1. LiCo2P2 [I4/mmm]: vdW-DF3-opt2 atomic volume 12 Å³/atom
2. Ti2Pt2NiCuAl2 [P-4m2], -3% strain along [001], no Poisson relaxation: HSEsol calculated electronic band gap 0.0 eV
3. zinc aluminate spinel, (110) biaxial strain, ε∥ = -3%, ε⊥ = 0: r2SCAN+D3(BJ)-ATM calculated minimum direct energy gap 5.152 eV
4. potassium vanadium iodide (KVI3) [P63/mmc]: r²SCAN (remark: not the ground state; doubtful) mh* (harmonic average over directions) 4.165 m₀
5. CsRbZn2Bi2 [P4mm]: HSE06 atomic volume 35 Å³/atom
6. Mo2RuNi [P4/mmm]: PBEsol bulk modulus K 286 GPa
7. Ta4MnCo [I422]: PBEsol bulk modulus K 233 GPa
8. intermetallic W2IrCo [P4/mmm]: HSE06 Debye temperature ΘD from the average sound velocity 437.9 K
9. VPt2Se4Te2 [C2/m]: r2SCAN+rVV10 (remark: without LO-TO splitting) highest-frequency Γ mode without LO–TO splitting 261 cm⁻¹
10. iron tin fluoride (FeSnF6) [R-3]: r2SCAN+SOC N(E) within ~0.2 eV of EF 0.635 states/eV per atom, largest local spin magnetic moment μ_spin 3.743 μB, magnitude of the largest atomic orbital magnetic moment 0.131 μB
11. GaBr2I [P63/mmc], -1% biaxial strain in the (11-20) plane: PBEsol (remark: without LO-TO splitting) highest-frequency Γ mode without LO–TO splitting 202 cm⁻¹
12. Y2C electride [R-3m]: r²SCAN bulk modulus K 66 GPa
13. rubidium lithium arsenide (RbLi2As) [R-3m]: r²SCAN me* 0.23 m₀
14. wurtzite cadmium selenide: PBEsol mean κ_lat (T = 300 K) 7.621 W/(m·K), lattice thermal conductivity κ⊥ (normal to c) at room temperature 7.312 W/(m·K), κph ∥ c at room temperature 8.239 W/(m·K), direction-averaged lattice contribution to the thermal conductivity at room temperature with every element isotopically pure 7.824 W/(m·K) [measured: thermal conductivity 6.2 W/(m K) (wurtzite, single crystal), thermal conductivity 6.2 W/(m K) (hexagonal, point group 6mm, single crystal, in the basal plane, 293 K), thermal conductivity 6.9 W/(m K) (hexagonal, single crystal, along c, undoped)]
15. cesium strontium calcium chloride (Cs2SrCaCl6) [Fm-3m]: HSE06 ρ 2.918 g/cm³, ⟨dNN⟩ 2.975 Å, unit-cell edge length a 11.13 Å, mean bond length between the Ca site and its 6 nearest neighbours 2.719 Å
16. strontium calcium zinc arsenide (SrCaZnAs2) [Cmc21], (100) biaxial strain, ε∥ = +1.6%, ε⊥ = 0: r²SCAN (remark: without LO-TO splitting) highest-frequency Γ mode without LO–TO splitting 247 cm⁻¹
17. nickel trifluoride (NiF3) [R-3c], using the PdF3 cell parameters: rMS-RPBEl (remark: doubtful) spin polarization ratio near the Fermi energy 83.37 %
18. chromium aluminum silicide (Cr5Al4Si) [P4/mmm]: r²SCAN ΔEf -0.1 eV/atom
19. strontium gold copper germanide (SrAu2CuGe) [Imm2]: HSE06 ΔEf -0.4 eV/atom
20. strontium nickel gold nitride (Sr2NiAuN) [P4/mmm]: HSE06 (remark: doubtful: it includes the strain energy of another functional's geometry) ΔEf -0.5 eV/atom
21. NbMoGe4 [C2/m]: r²SCAN lowest optical-branch frequency at the BZ center (negative for an imaginary mode) 142.4 cm⁻¹
22. Y2NiZn [P4/mmm]: PBEsol ΔEf -0.4 eV/atom
23. Na2InGaH4 [Amm2], +1.6% uniaxial strain along [001]: GW (G0W0@r2SCAN) calculated electronic band gap 2.0 eV
24. magnesium zinc gallium oxide (MgZnGa4O8) [F-43m]: PBEsol static dielectric constant κ 11
25. ZrRhSb [F-43m], +1% biaxial strain in the (110) plane: r²SCAN calculated electronic band gap 1.2 eV
26. intermetallic BaAu2AgZn2 [P-3m1]: PBEsol bulk modulus K 70 GPa
27. magnesium tantalate (MgTa2O6) [Imm2]: DD-RSH-CAM calculated electronic band gap 5.7 eV [measured: MgTa2O6 (P42/mnm): optical gap 4.28 eV (at an unstated temperature, from the absorption edge in transmission, on a single crystal)]
28. NaCdAsO4 [I-4]: SevenNet-l3i5 (machine-learned potential) atomic volume 17 Å³/atom [measured: NaCdAsO4 (Pnma): volume 13.66 Å³/atom (293 K, diffraction)]
29. intermetallic MnFeNiGa [F-43m]: LDA ΔEf -0.2 eV/atom
30. intermetallic Ni3Ga2Al [P-3m1]: SevenNet-0 (machine-learned potential) atomic volume 12 Å³/atom
31. intermetallic V2Al [Cmcm]: AM05 (remark: doubtful: it includes the strain energy of another functional's geometry) ΔEf -0.1 eV/atom
32. TaHfCN [R3m]: r²SCAN (remark: doubtful) ab-plane electron-phonon resistivity at room temperature 20.85 μΩ cm